r2SCAN+rVV10 run on triclinic C16H16BrNO3 (P-1, No. 2) finished: volume = 9.6 Å^3/atom
r²SCAN run on monoclinic La6CoNi2 (P2_1/c, No. 14) finished: volume = 28.9 Å^3/atom
r²SCAN run on tetragonal V4AlSn (P4/mmm, No. 123) finished: volume = 15.3 Å^3/atom
r²SCAN run on tetragonal Pt7ZnSi2 (I4/mmm, No. 139) finished: volume = 15.2 Å^3/atom
r²SCAN run on Ba2HfF8 (Pnma) finished: volume = 14.7 Å^3/atom
r²SCAN run on orthorhombic Nb3CoN (Cmcm, No. 63) finished: volume = 13.9 Å^3/atom
r²SCAN run on orthorhombic Zr5Rh2In4 (Pbam, No. 55) finished: volume = 20.6 Å^3/atom [measured: volume = 20.23 Å³/atom (diffraction)]
r2SCAN+rVV10 run on C17H14O8 (P-1) finished: volume = 9.0 Å^3/atom
r2SCAN+rVV10 run on orthorhombic Na4SiSe4 (Pnma, No. 62) finished: volume = 25.4 Å^3/atom [measured: volume = 25.83 Å³/atom (294 K, diffraction)]
r²SCAN run on rhombohedral Sr3Pt7Cu2 (R-3m, No. 166) finished: volume = 18.7 Å^3/atom
r²SCAN run on orthorhombic TiPTe (Immm, No. 71) finished: volume = 20.2 Å^3/atom
r2SCAN+U run on Rb4NaCe3O8 (R-3m) finished: volume = 18.1 Å^3/atom
r²SCAN run on Ba6Mg5Ag (Cmmm) finished: volume = 40.5 Å^3/atom
r²SCAN run on hexagonal La3Cu2AgIn3 (P-62m, No. 189) finished: volume = 24.3 Å^3/atom
r²SCAN run on tetragonal LaMgZn2Al (I-4m2, No. 119) finished: volume = 21.2 Å^3/atom
r2SCAN+rVV10 run on LiTeO2Cl (P21/m) finished: volume = 17.0 Å^3/atom